Compound; Space group; System; measured; Method; Remark; Result
intermetallic RhPt2Pd8; C2/m; (001) slab, 5.9 Å thick; -; r²SCAN+SOC; -; calculated band gap 0.00 eV
Cd2SSe; Pmmn; (100) slab, 3.9 Å thick; -; HSE06 hybrid DFT; doubtful: it includes the strain energy of another functional's geometry; surface energy 0.36 J/m2
MgYScAl; F-43m; -; -; r²SCAN+rVV10; doubtful: it includes the strain energy of another functional's geometry; formation energy -0.32 eV/atom
TlO4Br; Pnma; (001) surface, 7.6 Å film; -; r2SCAN meta-GGA; -; surface energy 0.12 J/m2
magnesium cadmium zinc selenide MgCdZnSe3; Imm2; neutral H interstitial defect, calculated in a cell of 30 atoms; -; SCAN+rVV10; doubtful; calculated widest gap near the Fermi level 0.948 eV
intermetallic Ti2PdCu2Zn2; R-3m; neutral Zn-on-Pd antisite defect, calculated in a cell of 28 atoms; -; SOGGA; -; "density of states within about 0.4 eV of the Fermi level 0.568 states/eV per atom; spin polarisation near the Fermi level -0.90 %; net spin moment of the cell 4.336 μB; largest spin moment on one atom 0.468 μB"
Ge2Si3C5; Imm2; neutral C-on-Ge antisite defect (next to 2 C), calculated in a cell of 50 atoms; -; r²SCAN+SOC; -; density of states within about 0.4 eV of the Fermi level 0.068 states/eV per atom
La8As3PS4; R-3m; neutral As self-interstitial, 32-atom supercell, elemental reference states; -; r2SCAN meta-GGA; doubtful: a label or description may not fit the structure that was computed; formation energy 1.40 eV
In8PAs7; Pmm2; C dopant on an As site (site 5 of 5), 1 out of 14; -; r²SCAN+rVV10; -; substitution energy 3.38 eV
intermetallic Ru2Al3; I4/mmm; -; -; WC; -; density of states within about 0.4 eV of the Fermi level 0.351 states/eV per atom
vanadium sulfide V5S4; I4/m; -; volume 14.47 Å³/atom (diffraction); DFT (PBEsol); -; volume 13.6 Å³/atom
NaPdO6I; P312; -; -; HSE06 hybrid DFT; -; "lattice constant a 5.098 Å; lattice constant c 5.217 Å"
Ba2F2BrI; P4mm; neutral H interstitial defect, calculated in a cell of 24 atoms; -; HSE06 hybrid DFT; -; "calculated widest gap near the Fermi level 2.827 eV; calculated gap between filled and empty levels 2.827 eV; net spin moment of the cell 1 μB"
ilmenite NiTiO3; -; La dopant on a Ti site, 1 out of 8; -; r²SCAN+rVV10; not the ground state; substitution energy 2.52 eV
sodalite-type Ca4Al6O13; -; -; a = 8.821 Å (powder diffraction); r2SCAN meta-GGA; -; lattice constant a 8.795 Å
Hg2Mg2S3Te; P4mm; -; -; r2SCAN meta-GGA; -; volume 22.7 Å³/atom
InAl2P2Sb; Imm2; (010) slab, 12.4 Å thick; -; PBEsol+D3(BJ); -; electron affinity 4.22 eV
magnesium indium nitride Mg6In2N; Fm-3m; neutral vacancy on the In sublattice, calculated in a cell of 72 atoms; -; r2SCAN meta-GGA; -; density of states within about 0.4 eV of the Fermi level 0.364 states/eV per atom
yttrium iron silicide YFe4Si2; P4_2/mnm; (100) slab, 7.0 Å thick; -; PBEsol+DMFT; -; calculated band gap 0.00 eV
intermetallic Nb2W; I4/mmm; -; -; HSE03; -; "density of states within about 0.2 eV of the Fermi level 0.887 states/eV per atom; mean Fermi velocity 5.726 10⁵ m/s"
Ag2CuSbS4; I-42m; P substituting for S, 1 in 16; -; DFT (PBEsol); -; substitution energy 0.86 eV
La8AgGa2; P-1; neutral Ga vacancy, 33-atom cell, from the pure elements; -; r2SCAN meta-GGA; -; formation energy 1.83 eV
lead fluoride PbF3; -; (001) thin film, ca. 9 Å thick, outermost fluorine exchanged for bromine; -; DFT-LDA; -; electron affinity 5.74 eV
magnesium scandium selenide Mg4ScSe5; I4/mmm; -; -; PET-OMat-S (machine-learned potential); without LO-TO splitting; highest zone-center phonon 231 cm-1